[DFT (PBEsol)] ScAlN2 in P4/mmm, (110) surface, 6.4 Å film: electron affinity (EA) = 2.35 eV
[r2SCAN meta-GGA] ZnK4P2 in #166, (11-20) facet, 11.2 Å film: electron affinity (EA) = 1.83 eV
[DFT (PBEsol)] diamond (carbon): G_VRH = 529.5 GPa, Hill Young's modulus EH = 1144 GPa, second-order elastic constant C11 = 1076 GPa, second-order elastic constant C12 = 143.5 GPa, second-order elastic constant C44 = 576.6 GPa, ν_VRH = 0.080 [experiment: shear modulus 532.6 GPa (diamond, single crystal, GHz-ultrasonic interferometry), Young's modulus 1200 GPa (diamond, 298 K), C11 1076 GPa (diamond, 300 K), C12 125 GPa (cubic, single crystal), C44 578.3 GPa (diamond, single crystal, isotopically pure 12C (13C fraction 0.0), Brillouin scattering), Poisson's ratio 0.069 (diamond, CVD diamond)]
[MACE-MPA-0 (machine-learned potential)] Ni12Ge2AlSi in #139: G_VRH = 80.38 GPa, Hill Young's modulus EH = 210.3 GPa, highest Γ-point phonon frequency of the simulation cell = 318.5 1/cm, E_mix (ref. Ni6GeSi and Ni6GeAl, both P4/mmm) = 2.464 meV per atom, ν_VRH = 0.308, longitudinal wave velocity of the polycrystalline aggregate = 5.886 km/s
[DFT (PBE)] antimony telluride, two-dimensional crystal: valence band maximum below the vacuum level = 5.02 eV
[PBE0@PBE] AlBN2 in P3m1, (11-20) surface, 7.1 Å film: electron affinity (EA) = 2.17 eV
[DFT-LDA] AlGaSb2 in #156, Si_Ga defect (site 1 of 3), 16.7% Si: length of lattice vector a = 4.326 angstrom, unit-cell edge length c = 20.98 angstrom, ⟨d⟩ from the doped site to its 4 NNs = 2.590 angstrom, volume change per atom = 0.214 %
[HSE06 hybrid DFT] GST124 in #160: calculated electronic band gap = 0.39 eV
[CHGNet 0.3.0+D3(BJ) (machine-learned potential)] gallium(III) selenide in #178, (0001) facet, 6.4 Å film: surface energy = 0.15 J/m²
[DFT (PBE)] PdPt, slab model of the (100) surface, about 9 Å thick ({111} on the underlying cubic axes): near-Fermi-level density of states (DOS, window half-width ≈ 0.2 eV) = 2.142 states/eV per atom
[DFT (PBEsol)] SnHfO4 in #65, In_Hf defect, under -0.8% of biaxial strain in the (010) plane ({110} on the underlying tetragonal axes), 1 in 4: length of lattice vector a = 6.720 angstrom, b = 6.893 angstrom, unit-cell edge length c = 3.169 angstrom, ⟨d⟩ from the doped site to its 6 NNs = 2.130 angstrom, volume change per atom = 0.519 %
[PET-OMat-S (machine-learned potential)] In2Sc3YN6 in #12, (100) facet, 4.9 Å film: surface energy = 2.07 J/m²
[r²SCAN+rVV10] SnTiS4 in #10, two-dimensional crystal, 2 layers: electron affinity (EA) = 6.48 eV
[DFT (PBE)] Mo7In in #229: near-Fermi-level density of states (DOS, window half-width ≈ 0.4 eV) = 0.912 states/eV per atom, G_VRH = 86.94 GPa, Hill Young's modulus EH = 231.7 GPa, second-order elastic constant C11 = 309.8 GPa, second-order elastic constant C12 = 191.5 GPa, second-order elastic constant C44 = 112.5 GPa
[DFT (PBEsol)] SnTiSe4, Bi_Se defect (next to 1 Sn and 2 Ti) in a sheet, 6.25% Bi: near-Fermi-level density of states (DOS, window half-width ≈ 0.4 eV) = 0.327 states/eV per atom
[DFT-LDA] 1T-HfS2 in P-3m1, sheet, 3 layers: cleavage energy = 0.21 J/m²
[r2SCAN meta-GGA] In, (110) film, about 13 Å thick, with Ag for the outermost In: near-Fermi-level density of states (DOS, window half-width ≈ 0.2 eV) = 0.355 states/eV per atom
[MACE-MPA-0+D3(BJ) (machine-learned potential)] AlInCu2O4 in #58: compression modulus = 149 GPa
[AM05] SnSi6Ge7 in #146, Sn_Si[0] defect (site 1 of 2), 28-atom cell, from the pure elements (remark: doubtful: it includes the strain energy of another functional's geometry): E_form = 0.23 eV
[PET-OMat-S (machine-learned potential)] PbSnSi3Ge5 in #8: ΔEf = 0.12 eV per atom
[DFT (PBE)] germanium diselenide in #43, Ga_Ge defect (site 1 of 2), 1 in 12 (remark: doubtful: it includes the strain energy of another functional's geometry): ΔE_sub = -0.17 eV
[r2SCAN meta-GGA] Li3LaCSe in P3m1: calculated electronic band gap = 1.97 eV
[HSE06 hybrid DFT] Hf2ZrS3Se3, sheet: valence band maximum below the vacuum level = 6.27 eV
[r2SCAN meta-GGA] Pb3CdTe4 in C2/m, (100) surface, 14.6 Å film (remark: doubtful: it includes the strain energy of another functional's geometry): surface energy = 0.35 J/m²